Computed values

With PET-MAD-S 1.6 (machine-learned potential), we obtain for a sheet of NiO$_2$ (remark: without LO-TO splitting) an ω$_{max}$(Γ) of 660 cm⁻¹.
With LDA, we obtain for Cu$_2$O in Pn-3m, no. 224 (-1.2% biaxial strain in the (001) plane) an average electron effective mass of 0.96 m_0. Measurements on unstrained Cu2O (cuprite, Pn-3m) find an electron mass of 0.99 m_e (polaron mass, before polaron correction).
Calculations on SbTaO$_4$ in Cmmm, no. 65 with HSE03 yield a calculated bandgap of 1.6 eV. Experiment gives SbTaO4 (Pna21) a band gap of 3.7 eV (powder, diffuse reflectance).
Calculations on Zn$_2$MgS$_3$ in Pmn2$_1$, no. 31 (on the lattice of MgCd2S3) with LAK yield an average electron effective mass of 0.22 m_0.
With PET-OMat-S (machine-learned potential), we obtain for alpha-berlinite AlPO$_4$ (-4.5% uniaxial strain along [11-20]) an E(ε) − E(0) of 5.688 meV/atom and an applied uniaxial stress (σ > 0 for tension) of -2.946 GPa.
With HSE06, we obtain for Re$_2$CsO$_6$ in Fd-3m, no. 227 a maximum site-projected spin moment of 1.323 Bohr magnetons.
Calculations on TaMg$_4$Ca in P-6m2, no. 187 with revPBE yield a N(E) within ~0.4 eV of E$_F$ of 0.829 states/eV per atom.
With r2SCAN+D3(BJ)-ATM, we obtain for Sc$_2$GeSiO$_7$ in Cm, no. 8 (remark: doubtful) a reciprocal of the direction-averaged inverse hole effective mass of 2.938 m_0.
With SevenNet-l3i5 (machine-learned potential), we obtain for Y2O2Se in P-3m1 (-1% uniaxial strain along [0001]) an E(ε) − E(0) of 0.757 meV/atom and an applied uniaxial stress (σ > 0 for tension) of -1.371 GPa.
With PBE+D3(BJ), we obtain for SiMoN2F4 in Amm2 (remark: doubtful) a reciprocal of the direction-averaged inverse hole effective mass of 1.645 m_0.
With GGA-PBE, we obtain for AgSn2 in P6/mmm a mass per unit volume of 7.726 g/cm^3, a ⟨d$_{NN}$⟩ of 3.057 Å, a lattice parameter a of 5.271 Å, a lattice parameter c of 3.085 Å and an average Sn-site bond length (11 nearest neighbors) of 3.252 Å.
With GGA-PBE, we obtain for NbPt2Si3 in Pmc21 a N(E) within ~0.4 eV of E$_F$ of 0.298 states/eV per atom.
Calculations on NbBr4 in C2/m (+4.5% biaxial strain in the (100) plane) with LDA yield a mean atomic volume of 27 Å³ per atom. Experimentally, unstrained NbBr4 (C2/m) has a volume of 28.93 Å³/atom (298 K, diffraction).
Calculations on InCuAu in F-43m, no. 216 (on the lattice of AuAgIn) with r²SCAN yield a N(E) within ~0.2 eV of E$_F$ of 0.410 states/eV per atom.
With HSE06, we obtain for SnGeO4 in Cmmm (-3% biaxial strain in the (010) plane) a calculated minimum vertical band gap of 3.210 eV.
With r²SCAN, we obtain for TiWCN in P-3m1, no. 164 (+1.5% biaxial strain in the (0001) plane, other dimensions held) (remark: doubtful: it includes the strain energy of another functional's geometry) an E(ε) − E(0) of -1.485 meV/atom.
With GGA-PBEsol, we obtain for LaCN2Cl in P21/m (+3% biaxial strain in the (001) plane) a reciprocal of the direction-averaged inverse hole effective mass of 2.916 m_0, an E(ε) − E(0) of 15.75 meV/atom and a half-trace of the in-plane stress tensor (compression negative) of 5.261 GPa.
With GGA-PBE, we obtain for GaScN$_2$ in P4/mmm, no. 123 a mean atomic volume of 11 Å³ per atom.
With GGA-PBEsol, we obtain for VCeO$_3$ in Pm-3m, no. 221 a mean atomic volume of 11 Å³ per atom. Experimentally, VCeO3 (Pm-3m) has a volume of 11.86 Å³/atom (diffraction).
With GGA-PBEsol, we obtain for Ti2MoNiSi4 in Pm (+4.5% shear strain between [010] and [001]) a N(E) within ~0.2 eV of E$_F$ of 0.385 states/eV per atom, an E(ε) − E(0) of 13.37 meV/atom and a shear component of the stress tensor of 6.840 GPa.
With PBE+U, we obtain for HfMnO$_3$ in R-3, no. 148 (remark: doubtful) a reciprocal of the direction-averaged inverse hole effective mass of 2.689 m_0.
Calculations on Si$_3$C in R3m, no. 160 with GGA-PBE yield a N(E) within ~0.2 eV of E$_F$ of 0.188 states/eV per atom and an average v$_F$ of 6.457 10⁵ m/s.
With PET-OMAD-S (machine-learned potential), we obtain for wurtzite GaAs a mean atomic volume of 23 Å³ per atom. In experiments on GaAs (F-43m), the volume is 22.59 Å³/atom (diffraction).
With HSEsol, we obtain for PbScSe$_2$I in I-4m2, no. 119 (on the lattice of ScSnSe2I) a calculated bandgap of 1.5 eV.
Calculations on Ga$_2$BiLaO$_6$ in R32, no. 155 with GGA-PBE yield a ΔH$_f$ of -2.0 eV per atom.
Calculations on a sheet of BeSiCSe with GGA-PBE (remark: doubtful) yield an electron affinity χ of 4.3 eV.
With GGA-PBE, we obtain for MoWO$_6$ in Amm2, no. 38 (+3% uniaxial strain along [010]) an E(ε) − E(0) of 3.656 meV/atom and an applied uniaxial stress (σ > 0 for tension) of 2.726 GPa.
Calculations on half-Heusler FeVSb (on the lattice of NbFeSb) with WC (remark: without LO-TO splitting) yield an ω$_{max}$(Γ) of 239 cm⁻¹.
With GGA-PBE, we obtain for Sn$_2$Cu$_3$Pd$_3$ in Pmm2, no. 25 a mean atomic volume of 16 Å³ per atom.
With GGA-PBEsol, we obtain for NaNO$_2$ in Imm2, no. 44 (+0.8% uniaxial strain along [010]) a calculated bandgap of 2.4 eV. When unstrained NaNO2 (Imm2) is measured, the optical gap is 3.14 eV (293 K).
Calculations on Ni3Al in Fm-3m (on the lattice of Ni3Sn) with GGA-PBE yield a lowest q = 0 optical phonon frequency ν$_{opt}$ (minus sign if imaginary) of 113.1 cm⁻¹.
Calculations on NbScSr$_4$Se$_8$ in C2/m, no. 12 with MACE-MPA-0 (machine-learned potential) yield an incompressibility of 46 GPa.